Computed values

As measured, SbF3 (Ama2) has an optical gap of 4.3 eV (UV-vis-NIR absorption edge).
Q: What does GW (G0W0 from HSE06) give for SbF3 (Swarts reagent) (Cmcm, No. 63)?
A: The calculated band gap E_g is 6.54 eV.

Q: What does HSE06 give for Pt3Cu (P4/mmm, No. 123) (on the lattice of Au3Cu)?
A: The calculated band gap E_g is 0.00 eV.

Q: What does r2SCAN+D3(BJ)-ATM give for YAlO3 (yttrium monoaluminate) (P63cm, No. 185)?
A: The calculated band gap E_g is 4.70 eV.

Task: estimate the HSE12s+SOC result for Sc3PdGa3Ge2 (P-62m).
Answer: calculated band gap E_g 0.00 eV